First-principles data

| crystal | symmetry | system | functional | remark | result | measured |
|---|---|---|---|---|---|---|
| AlInAsSb | R3m | (0001) biaxial strain, ε = -3.6% | PET-OMAD-S (machine-learned potential) | - | V/N 27.2 A^3/atom | - |
| Rh-Co-Al compound Rh3Co3Al2 | P-6m2 | - | SevenNet-l3i5 (machine-learned potential) | - | C44 43.94 GPa | - |
| As4NI | P3m1 | - | rev-vdW-DF2 | - | calculated Eg 0.00 eV | - |
| rock-salt CaTe | Fm-3m | - | DFT (LDA) | - | V/N 30.2 A^3/atom | volume 31.93 Å³/atom (diffraction) |
| rock-salt HfN | Fm-3m | - | DFT-PBE | - | density of states within about 0.2 eV of the Fermi energy 0.315 states/eV per atom; Fermi velocity averaged over the Fermi surface 10.55 10⁵ m/s | - |
| InGaAs2 | Aem2 | -1.5% uniaxial strain along [001] | DFT-r2SCAN | - | V/N 25.3 A^3/atom | - |
| MgZn2O3 (magnesium zinc oxide) | R3 | - | revTPSS | - | mh* (harmonic average over directions) 0.668 m_e | - |
| W-Mo compound W3Mo2 | Fmmm | - | DFT-PBEsol | - | a-axis length 3.146 Å; b 4.449 Å; c 22.27 Å; crystal density 15.84 g cm⁻³; mean nearest-neighbor separation 2.720 Å; shortest W–X distance (X in the first shell) 2.723 Å | - |
| wurtzite gallium(III) phosphide | - | - | DFT-PBE | - | softest optical mode frequency at q = 0 (negative if unstable) 76.58 cm⁻¹ | - |
| ZrPb2GeO6 | Amm2 | (100) biaxial strain, ε = -2.4% | PET-MAD-S 1.6 (machine-learned potential) | - | strain-induced change in total energy 7.319 meV atom⁻¹; average in-plane stress (σxx + σyy)/2 (tensile > 0) -3.715 GPa | - |
| rhombohedral molybdenum disulphide | - | uniaxial [11-20] strain of +1.6% | DFT (LDA) | - | mh* (harmonic average over directions) 0.606 m_e; strain-induced change in total energy 2.973 meV atom⁻¹; uniaxial stress (+ tensile, − compressive) 3.472 GPa | unstrained MoS2 (2H, P63/mmc): hole mass 0.8 m_e (in the basal plane, 20 K, ARPES) |
| platinum(IV) sulfide (PtS2) | Pa-3 | - | optB88-vdW | - | B0 131 GPa | - |
| Al2YScO6 (aluminum yttrium scandium oxide) | P3m1 | - | MACE-MPA-0 (machine-learned potential) | - | softest optical mode frequency at q = 0 (negative if unstable) -163.9 cm⁻¹ | - |
| HfZr2TiSi4 (hafnium zirconium titanium silicide) | Pmm2 | - | DFT-r2SCAN | - | V/N 17.2 A^3/atom | - |
| HfVO4 | P-4m2 | - | DFT-HSE06 | - | largest on-site spin moment 1.037 μB | - |
| 4H-Au | P63/mmc | - | PET-OMat-S (machine-learned potential) | without LO-TO splitting | highest optical phonon frequency at Γ 135 cm⁻¹ | - |